When HgBe4S5 in I-4m2 is calculated with HSE06, the volume is 16.2 Å³ per atom.

When Ba2H3Br in P-3m1 is calculated with r2SCAN, the volume is 21.9 Å³ per atom. When it is measured, the volume is 21.56 Å³/atom (diffraction).